According to DFT (PBE), cubic Li3Pt (Fm-3m) has a density of states within about 0.2 eV of the Fermi level of 0.306 states/eV per atom and a mean Fermi velocity of 6.614 10⁵ m/s.
At the DFT (PBE) level, monoclinic HfTi3Si3Ge (Pm) (-1% uniaxial strain along [001]) shows a calculated band gap of 0.00 eV.
According to DFT (PBE), rhombohedral BeAu4O6 (R-3m) (on the lattice of BeCu4O6) (remark: doubtful) has a density of states within about 0.4 eV of the Fermi level of 0.382 states/eV per atom.
According to PET-OMAD-S (machine-learned potential), trigonal Sn3Si5 (P3m1) has a shear modulus (Hill average) of 33.09 GPa, a Young's modulus (Hill average) of 84.47 GPa, an elastic constant C11 of 108.6 GPa, an elastic constant C12 of 45.06 GPa, an elastic constant C13 of 31.83 GPa and an elastic constant C33 of 132.6 GPa.
At the SevenNet-l3i5 (machine-learned potential) level, MgHfTa2O8 (C2) shows a volume of 11.3 Å³/atom.
At the TPSS level, orthorhombic ScSn2TaO6 (Amm2) shows an electron effective mass of 0.36 m_e.
According to DFT (PBEsol), LaScHf2O7 (C2) (+1.6% uniaxial strain along [010], other dimensions held) has a mean distance to the nearest neighbour of 2.011 Å, a shortest distance from O to its first shell of neighbours of 1.956 Å and a longest distance from O to its first shell of neighbours of 2.285 Å.
At the DFT (PBE) level, rutile TiO2 (P42/mnm) (remark: without LO-TO splitting) shows a highest zone-center phonon of 769 cm-1. In the lab, TiO2 (P42/mnm) shows a highest zone-centre phonon of 826 cm⁻¹ (rutile, Raman).
According to DFT (r2SCAN), cubic In4SbP3 (P-43m) (+4.5% biaxial strain in the (001) plane, other dimensions held) has a calculated band gap of 0.00 eV.
According to rev-vdW-DF2, orthorhombic HgPNI2 (Amm2) (at 4 GPa) (remark: doubtful: the k-points may have missed a band edge, or a crossing of bands) has an electron effective mass of 0.68 m_e.
At the DFT (LDA) level, orthorhombic CoNi2Cu (Cmmm) shows a density of states within about 0.2 eV of the Fermi level of 1.347 states/eV per atom, a mean Fermi velocity of 2.200 10⁵ m/s, a spin polarisation near the Fermi level of -72.42 % and a largest spin moment on one atom of 1.593 μB.
According to LDA (VWN), rhombohedral Ta3Nb2C5 (R-3m) has a density of states within about 0.2 eV of the Fermi level of 0.331 states/eV per atom.
At the DFT (LDA) level, orthorhombic TiTaGe2Si2 (F222) (+1.6% biaxial strain in the (001) plane) shows a lattice constant a of 4.908 Å, a lattice constant b of 8.477 Å, a lattice constant c of 8.610 Å, a density of 7.977 g/cm³, a mean distance to the nearest neighbour of 2.564 Å and a shortest distance from Ta to its first shell of neighbours of 2.597 Å.
According to DFT (PBE), Au2Pb (Fd-3m) has a lattice constant a of 8.107 Å, a density of 14.98 g/cm³ and a mean distance to the nearest neighbour of 3.031 Å. In the lab, it shows a = 7.93 Å (cF24).
According to DFT (r2SCAN), 2H-SiC (P63mc) has a lowest optical phonon at the zone centre (negative if imaginary) of 271.3 cm⁻¹.
At the DFT (PBE) level, NiAs-type PtBi (P63/mmc) shows a volume of 23.6 Å³/atom. When it is measured, the volume is 22.13 Å³/atom (diffraction).
At the PET-OMat-S (machine-learned potential) level, rhombohedral Pb2SSe (R-3m) shows a lowest optical phonon at the zone centre (negative if imaginary) of 31.27 cm⁻¹.
At the PET-MAD-S 1.6 (machine-learned potential) level, Nb8C3N5 (Pmmm) shows a shear modulus (Hill average) of 113.8 GPa and a Young's modulus (Hill average) of 298.0 GPa.
According to DFT (LDA), trigonal CdZnS2 (P3m1) (-0.5% biaxial strain in the (0001) plane) has an electron effective mass of 0.14 m_e.
According to PBE+rVV10L+U, rhombohedral CdMnTi2O6 (R-3) (R-3 order with 100% unlike pairs) (remark: doubtful: it includes the strain energy of another functional's geometry) has an energy relative to the R3 order of 3.084 meV/atom.
According to DFT (LDA), tetragonal TaGeSi (P4mm) has a formation energy of -0.36 eV/atom.
According to DFT (PBE), tetragonal La2TiFeO6 (P4/mmm) has a formation energy of -2.80 eV/atom.
At the DFT (PBE) level, rhombohedral La2LuAlO6 (R-3) (-2.25% biaxial strain in the (0001) plane) (remark: doubtful) shows an energy relative to the unstrained cell of 13.53 meV/atom.
According to PW91, trigonal WSSe (P-3m1) has a calculated smallest direct gap of 1.726 eV. As measured, WSSe (alloy, P63/mmc) has an optical gap of 1.77 eV (1 layer, micro-photoluminescence peak).